First-principles data

Compound & Space group & System & Method & Remark & Result & experimental value \\
\hline
C2 Ge1 Si5 & #156 & - & PBEsol & - & theoretical energy gap 0.00 eV & - \\
Ag1 Cu1 Ge1 S4 Zn1 & #82 & - & GAM & - & V/N 21.4 Å³/atom & - \\
orthorhombic perovskite YInO3 & - & +1.6% biaxial strain in the (010) plane & r²SCAN+D3(BJ) & - & lowest optical phonon frequency at Γ (imaginary shown as negative) -50.13 cm-1; direction-averaged optical dielectric constant 4.252; orientationally averaged refractive index in the long-wavelength limit 2.062 & - \\
Ir2CuAl4 & R-3m & +2.25% shear strain between [1-100] and [11-20] & HSE06 & - & N(E) within ~0.2 eV of EF 0.178 states/eV per atom; energy relative to the unstrained structure 2.121 meV atom⁻¹; shearing stress (τ) 2.020 GPa & - \\
C4 Ti1 W3 & #35 & - & r²SCAN & - & N(E) within ~0.2 eV of EF 0.602 states/eV per atom & - \\
Ga2 Hf1 Ru4 Sc5 & #139 & - & PET-OMat-S (machine-learned potential) & - & bulk modulus B0 118 GPa & - \\
MgCoSb & F-43m & - & HISS & - & lowest optical phonon frequency at Γ (imaginary shown as negative) 197.0 cm-1 & - \\
Ta2NbTiN4 & Pmm2 & on the lattice of Ta2NbVN4 & HSE06 & - & theoretical energy gap 0.00 eV & - \\
BaBi2Se4 & R-3m & - & r²SCAN+rVV10 & - & harmonic average of the effective mass of holes over crystal directions 0.454 m0 & - \\
Au1 K1 Na1 P1 & #40 & - & r²SCAN+D3(BJ) & doubtful: it includes the strain energy of another functional's geometry & ΔHf -0.55 eV atom⁻¹ & - \\
C1 Cd1 N2 & #166 & +1.6% biaxial strain in the (11-20) plane & HSE06+BSE & - & binding energy Eb of the lowest-energy direct exciton 0.419 eV; BSE refractive index at 589 nm 2.150 & - \\
Mg2 S1 Te1 & #160 & +4.5% shear strain between [1-100] and [0001] & r²SCAN & - & energy relative to the unstrained structure 2.358 meV atom⁻¹; shearing stress (τ) 0.611 GPa & - \\
Ge1 Li1 Os1 Ta1 & #216 & - & SCAN & - & harmonic average of the effective mass of holes over crystal directions 0.459 m0 & - \\
As1 Ba1 K1 & #216 & - & DD-r²SCANH & - & theoretical direct gap Eg,dir 2.305 eV & - \\
In1 Lu1 O1 S1 & #67 & - & HSE06 & without LO-TO splitting & highest optical phonon frequency at Γ 532 cm-1 & - \\
MgHgTeSe & Cm & - & PBEsol & - & lowest optical phonon frequency at Γ (imaginary shown as negative) 21.15 cm-1 & - \\
Li2 Sb1 Te4 Y1 & #10 & - & r²SCAN & - & ΔHf -1.02 eV atom⁻¹ & - \\
CaNiRuSi2 & I-4m2 & - & HSE06 & - & lowest optical phonon frequency at Γ (imaginary shown as negative) 196.5 cm-1 & - \\
Ag1 In1 Te2 & #12 & - & r²SCAN & - & V/N 27.2 Å³/atom & Ag1 In1 Te2 (I-42d): volume = 33.02 Å³/atom (diffraction) \\
Al3 As3 Ga2 P2 & #160 & - & GFN1-xTB (tight binding) & without LO-TO splitting & highest optical phonon frequency at Γ 418 cm-1 & - \\
Ga2 Sb2 Se1 Te5 & #8 & on the lattice of Ga2Al2Te5Se & r²SCAN+D3(BJ) & - & mean NN distance 2.593 Å; average Sb-site bond length (6 nearest neighbors) 2.938 Å & - \\
Al2Ge4O11 & P-1 & - & r²SCAN+D3(BJ) & - & static dielectric constant 5.8 & - \\
Mg2 S1 Te3 Zn2 & #25 & +2% uniaxial strain along [100] & LDA & - & theoretical direct gap Eg,dir 1.132 eV & - \\
Al1 C1 Ga1 Y2 & #123 & - & TPSS & - & N(E) within ~0.2 eV of EF 0.249 states/eV per atom & - \\